DFT results

[PBEsol] BaTiO3 (space group Pmm2), C substituting for O (site 1 of 3), under +1.5% of biaxial strain in the (100) plane, 5.56% C: calculated widest gap near the Fermi level = 0.870 eV, calculated gap between filled and empty levels = 0.870 eV; vs observed: undoped BaTiO3 (P4mm): band gap = 3.2 eV
[HSEsol] nickel metaphosphate (space group No. 15), V_Ni^{0} center (site 2 of 2), supercell of 36 atoms: calculated widest gap near the Fermi level = 2.121 eV, calculated gap between filled and empty levels = 0.677 eV, net spin moment of the cell = 6 μB, largest spin moment on one atom = 1.938 μB
[HSE06@PBE] gallium(II) sulfide, S_Ga^{0} center in a sheet, supercell of 36 atoms: calculated widest gap near the Fermi level = 1.724 eV, calculated gap between filled and empty levels = 0.746 eV, net spin moment of the cell = 1 μB, largest spin moment on one atom = 0.262 μB
[HSE06] ZnCdSe2 (space group No. 156): calculated widest gap near the Fermi level = 1.814 eV, calculated gap between filled and empty levels = 1.814 eV; vs observed: ZnCdSe2 (alloy, F-43m): band gap = 2.1 eV (experimental value quoted from Adachi's 2009 compilation)
[HSE06@PBE] t-hafnium oxide, biaxially strained by -3% in the (001) plane: calculated widest gap near the Fermi level = 6.323 eV, calculated gap between filled and empty levels = 6.323 eV; vs observed: unstrained HfO2 (phase not stated): band gap = 5.8 eV (approximate)
[HSE06@PBE] ZnMg5O6 (space group No. 12): calculated widest gap near the Fermi level = 5.496 eV, calculated gap between filled and empty levels = 5.496 eV
[HSEsol] AlGaAg2O4 (space group No. 164): calculated widest gap near the Fermi level = 2.293 eV, calculated gap between filled and empty levels = 2.293 eV
[PBEsol] In3GaAl2N6 (space group P3m1), neutral N vacancy (site 2 of 6), 36-atom cell: calculated widest gap near the Fermi level = 0.710 eV, calculated gap between filled and empty levels = 0.000 eV
[r2SCAN] Ge2As2Te5 (space group No. 164), Te_As^{0} center, supercell of 36 atoms: calculated widest gap near the Fermi level = 0.273 eV, calculated gap between filled and empty levels = 0.000 eV
[optB86b-vdW] GaInAsP (space group No. 25): calculated widest gap near the Fermi level = 0.353 eV, calculated gap between filled and empty levels = 0.353 eV
[HSE06@PBE] InBi2SbTe6, V_Te^{0} center (next to 2 Bi and 1 In) in a sheet, supercell of 20 atoms: calculated widest gap near the Fermi level = 0.601 eV, calculated gap between filled and empty levels = 0.601 eV
[r2SCANh] Ge3SiO8 (space group P2/m), In substituting for Si, 1 in 4 (remark: doubtful: the moment doesn't fit the electron count, so bands are partly filled on this k-mesh): calculated widest gap near the Fermi level = 2.767 eV, calculated gap between filled and empty levels = 0.000 eV, net spin moment of the cell = 0.750 μB, largest spin moment on one atom = 0.083 μB
[LDA] ZnCaF4 (space group No. 15), Cu_i^{0} center, supercell of 24 atoms: calculated widest gap near the Fermi level = 1.724 eV, calculated gap between filled and empty levels = 0.000 eV
[HSE06] MnCdSe2 (space group No. 8): calculated widest gap near the Fermi level = 2.084 eV, calculated gap between filled and empty levels = 2.084 eV, largest spin moment on one atom = 4.397 μB
[rVV10] molybdomenite (lead selenite): calculated widest gap near the Fermi level = 2.727 eV, calculated gap between filled and empty levels = 2.727 eV; vs observed: band gap = 3.17 eV
[HSE06@PBE] 2H-silicon carbide (space group No. 186): calculated widest gap near the Fermi level = 3.197 eV, calculated gap between filled and empty levels = 3.197 eV; vs observed: band gap = 3.33 eV (optical)
[PBE0] Sc2GeSiO7 (space group Cm), N substituting for O (site 3 of 5), 14.3% N (remark: doubtful): calculated widest gap near the Fermi level = 3.352 eV
[HSE06] AlGa3N4 (space group No. 8), V_Ga^{0} center (site 2 of 3), supercell of 32 atoms (remark: doubtful): calculated widest gap near the Fermi level = 1.269 eV; vs observed: Al0.25Ga0.75N (alloy): optical gap = 4.2 eV (film, nanostructure, 10 K, approximate absorption edge, waveguide layer in GaN quantum dot heterostructure, photoluminescence excitation)
[HSE06] γ-aluminum hydride, V_H^{0} center (site 2 of 4), supercell of 48 atoms: calculated widest gap near the Fermi level = 2.032 eV, calculated gap between filled and empty levels = 1.603 eV, net spin moment of the cell = 1 μB, largest spin moment on one atom = 0.045 μB; vs observed: undoped AlH3 (R-3c): optical gap = 3.72 eV (powder, UV-vis diffuse reflectance absorption edge)
[HSE06@PBE] AlF3 (space group Cmcm), Pb substituting for Al (site 1 of 2), 1 in 6: calculated widest gap near the Fermi level = 4.992 eV, calculated gap between filled and empty levels = 1.138 eV, net spin moment of the cell = 0.986 μB, largest spin moment on one atom = 0.316 μB; vs observed: undoped AlF3 (R-3c): band gap = 11.0 eV (approximate value)
[HSE06@PBE] SnSi2Ge3 (space group No. 8): calculated widest gap near the Fermi level = 0.797 eV, calculated gap between filled and empty levels = 0.797 eV
[PBEsol] HgTe (space group P3221), under +2.25% of biaxial strain in the (0001) plane: calculated widest gap near the Fermi level = 0.391 eV, calculated gap between filled and empty levels = 0.391 eV; vs observed: unstrained HgTe (F-43m): band gap = 0 eV (a semimetal, at an unstated temperature)
[r2SCAN+D3(BJ)] W4S5SeTe2 (space group No. 8), Ta_W center (site 2 of 4), Ta doping level: 25%: calculated widest gap near the Fermi level = 0.344 eV, calculated gap between filled and empty levels = 0.000 eV
[PBEsol] Al4PAs3 (space group Pmm2), Ge substituting for P, under -2.4% of biaxial strain in the (001) plane, 1 in 4: calculated widest gap near the Fermi level = 0.786 eV, calculated gap between filled and empty levels = 0.000 eV
[revPBE+D3(BJ)] Si3Ge3N8 (space group No. 6): calculated widest gap near the Fermi level = 3.312 eV, calculated gap between filled and empty levels = 3.312 eV
[PBE] MoW3S2Se6 (space group No. 156), I_S center (next to 3 Mo), 1 in every 6 substituted (remark: doubtful): calculated widest gap near the Fermi level = 0.500 eV
[HSE06] Mg2In3AlO8 (space group R-3m), neutral In vacancy, 28-atom cell: calculated widest gap near the Fermi level = 2.293 eV, calculated gap between filled and empty levels = 0.000 eV, net spin moment of the cell = 3 μB, largest spin moment on one atom = 0.476 μB
[PBEsol0] Zn3CdS4 (space group No. 156): calculated widest gap near the Fermi level = 3.209 eV, calculated gap between filled and empty levels = 3.209 eV; vs observed: Cd0.25Zn0.75S (alloy, P63mc): band gap = 3.2 eV (film, optical absorption)
[PBEsol] lithium peroxide (space group No. 189), V_Li^{0} center (site 2 of 2), supercell of 36 atoms: calculated widest gap near the Fermi level = 2.144 eV, calculated gap between filled and empty levels = 0.000 eV; vs observed: undoped LiO (P63/mmc): optical gap = 3.0 eV (powder, 295 K, UV/Vis diffuse reflectance)
[PBE] AlBi2ScO6 (space group No. 146): calculated widest gap near the Fermi level = 2.727 eV, calculated gap between filled and empty levels = 2.727 eV
[PBEsol] boron phosphide, O_P center in a sheet, 1 in every 16 substituted (remark: doubtful): calculated widest gap near the Fermi level = 0.922 eV
[HSE06@PBE] ZnCd4MgSe6 (space group No. 6), V_Se^{0} center (site 2 of 6), supercell of 24 atoms: calculated widest gap near the Fermi level = 2.115 eV, calculated gap between filled and empty levels = 2.115 eV